{"compound": "La2O2Te", "space_group": "I4/mmm", "method": "PBEsol", "volume per atom [Å3/atom]": 21.6, "measured": "volume 22.13 Å³/atom (diffraction)"}
{"compound": "Al3PSb2", "space_group": "P3m1, #156", "method": "PBEsol", "volume per atom [Å3/atom]": 26.2}
{"compound": "hcp Y", "space_group": "P6_3/mmc, #194", "method": "AM05", "volume per atom [Å3/atom]": 31.6, "measured": "volume 33.01 Å³/atom (diffraction)"}
{"compound": "BaPd2As2", "space_group": "Fmmm, #69", "method": "PBEsol", "volume per atom [Å3/atom]": 20.6}